DFT results

Crystal & Symmetry & Case & Theory & Remark & Result & lab value \\
\hline
tin(II) oxide & Pmn2$_1$ & +2.4% biaxial strain in the (010) plane, other dimensions held & rVV10 & - & mean distance to the nearest neighbour 2.158 Å; shortest distance from O to its first shell of neighbours 2.158 Å; longest distance from O to its first shell of neighbours 2.197 Å & - \\
tetragonal tungstia & P4/nmm & - & GLLB-SC & - & calculated smallest direct gap 2.088 eV & WO3 (P21/c): smallest direct gap = 3.5 eV (direct optical gap, photoelectrochemical) \\
rhenium(VI) oxide & P6$_3$22 & -1.5% biaxial strain in the (0001) plane & PBE & without LO-TO splitting & top optical phonon 896 cm-1 & - \\
HfPtS4 & C2/m & - & r²SCAN & - & hole mass (harmonic mean over directions) 1.043 m_e & - \\
GaAlO3 & Cm & - & GLLB-SC & doubtful & hole mass (harmonic mean over directions) 5.143 m_e & - \\
In$_3$O$_6$Sc & R3 & - & SevenNet-0 (machine-learned potential) & - & volume 13 Å³/atom & - \\
aluminium orthophosphate & I$\bar{4}$ & - & revPBE & - & hole mass (harmonic mean over directions) 3.981 m_e & - \\
potassium iodide & Fm$\bar{3}$m & at 3 GPa & LDA & - & hole mass (harmonic mean over directions) 0.704 m_e & - \\
NbO$_6$RuSr$_2$ & P4/mmm & at 4.5 GPa & PBEsol & - & lattice constant a 5.550 Å; lattice constant c 3.943 Å; density 6.359 g/cm³; mean distance to the nearest neighbour 2.117 Å; shortest distance from Sr to its first shell of neighbours 2.775 Å; longest distance from Sr to its first shell of neighbours 2.782 Å & - \\
BaN$_2$Si & P3m1 & - & PBE+D3(BJ) & - & calculated band gap 0.0 eV & BaN2Si (Cmce): optical gap = 4.1 eV (roughly, at an unstated temperature) \\
tetragonal BaTiO3 & P4mm & +2% uniaxial strain along [100] & GW (G₀W₀@PBE) & - & calculated smallest direct gap 3.708 eV & unstrained BaTiO3 (P4mm): smallest direct gap = 3.05 eV (298 K, optical absorption) \\
BiCa$_2$O$_6$Ta & Pmm2 & - & r2SCAN+rVV10 & - & mean electron mass 2.09 m_e & - \\